When thiospinel cobalt(II,III) sulfide (+1.6% strain applied along the [001] axis) is calculated with PET-MAD-S 1.6 (machine-learned potential), the atomic volume is 14.2 Å³/atom. Experiment gives unstrained Co3S4 (Fd-3m) a volume of 14.91 Å³/atom (diffraction).

We ran PBE on SnHfO4 (Pmmn) and found that its atomic volume is 11.7 Å³/atom.

We ran PET-MAD-S 1.6 (machine-learned potential) on mu-Co6Nb7 and found that its atomic volume is 14.2 Å³/atom.

When vanadium trioxide (R-3m) is calculated with PBEsol, the atomic volume is 18.2 Å³/atom. In experiments on V2O3 (R-3c), the volume is 9.88 Å³/atom (diffraction).

When TiHf2Se6 (R-3) (-1.2% strain applied along the [11-20] axis) is calculated with PBE+D3(BJ), the atomic volume is 22.9 Å³/atom.

We ran SCAN on stishovite (SiO2) (P42/mnm) and found that its atomic volume is 7.8 Å³/atom. When SiO2 (P42/mnm) is measured, the volume is 7.76 Å³/atom (diffraction).

When Mo2Fe (P-3m1) (ordered P-3m1 structure with 50% unlike-atom pairs) is calculated with EAM (force field), the atomic volume is 14.4 Å³/atom.

When aluminum oxide chloride (Pmmn) (-2% strain applied along the [100] axis) is calculated with MACE-MPA-0+D3(BJ) (machine-learned potential), the atomic volume is 15.4 Å³/atom. In the lab, unstrained AlOCl (Pmmn) shows a volume of 16.71 Å³/atom (diffraction).

When rock-salt tin monotelluride (Fm-3m) is calculated with PBE+SOC, the atomic volume is 33.4 Å³/atom. When it is measured, the volume is 31.11 Å³/atom (diffraction).

When CdZnS2 (R3m) is calculated with PBEsol, the atomic volume is 21.9 Å³/atom.

When TiVO4 (I-4m2) (started as I-4m2) is calculated with PBE, the atomic volume is 11.3 Å³/atom.

When Fe6PrSi6 (P6/mmm) is calculated with PBE, the atomic volume is 13.1 Å³/atom.